Computed values

## calcite-type InBO3, (0001) plane strained biaxially by -1%
GGA-PBEsol results
strain perpendicular to the (0001) plane: 1.260 %

## orthorhombic BiNbO4 (Pmn21)
SevenNet-0+D3(BJ) (machine-learned potential) results
remark: doubtful: it relaxed to a cell whose proportions differ from the given one's by over 8%
atomic volume: 15.7 Å^3/atom
experimental value: BiNbO4 (P-1): volume 13.55 Å³/atom (diffraction)

## WMoC (Pnc2)
SCAN results
computed band gap: 0.00 eV

## GeSi5N8 (Pm), -1% biaxial strain in the (010) plane
PET-OMAD-S (machine-learned potential) results
strain energy per atom: 3.381 meV per atom
half-trace of the in-plane stress tensor (compression negative): -5.065 GPa

## monoclinic In6TeSSe4 (Cm), (001) plane strained biaxially by -3.6%
PBE+D3(BJ) results
unit-cell parameter a: 11.45 Å
unit-cell edge length b: 4.004 Å
unit-cell edge length c: 14.85 Å
mass density: 6.058 g cm⁻³
average nearest-neighbor distance ⟨dNN⟩: 2.664 Å
shortest S nearest-neighbour distance: 2.574 Å

## monoclinic MgMnTe4 (P21/c)
GGA-PBEsol results
mean bond length between the Mn site and its 6 nearest neighbours: 2.601 Å

## tetragonal ordered GaP0.8As0.2 (I-4m2)
LAK results
atomic volume: 21.6 Å^3/atom

## monoclinic ordered Hf0.125Zr0.5Ti0.375Si (Pm)
GGA-PBE results
atomic volume: 16.7 Å^3/atom